DFT results

HSE06 predicts that MgZn2BeTe4 (space group Pmn2_1, no. 31) has a calculated bandgap of 2.7 eV.
PBE gives LaBi (lanthanum bismuthide) (space group Fm-3m, no. 225) a calculated bandgap of 0.0 eV. In the lab, LaBi (Fm-3m) shows a band gap of 0 eV (NaCl type, a metal, no gap).
HSE06 predicts that stannite CuZn2GaS4 has a calculated bandgap of 2.7 eV.
r2SCAN gives V3Re5B4 (space group Amm2, no. 38) a calculated bandgap of 0.0 eV.
r2SCAN gives MgNi3B2 (space group P6_222, no. 180) a calculated bandgap of 0.0 eV.
r2SCAN predicts that Ti7Fe9Si2 (space group R-3m, no. 166) has a calculated bandgap of 0.0 eV.
HSE06 predicts that CuPt-ordered GaAs0.5P0.5 has a calculated bandgap of 1.9 eV. Measurements on GaAs0.5P0.5 (alloy, F-43m) find a band gap of 2.0 eV (300 K).
HSE06 predicts that CsLa2CuS4 (space group Cmcm, no. 63) has a calculated bandgap of 2.0 eV.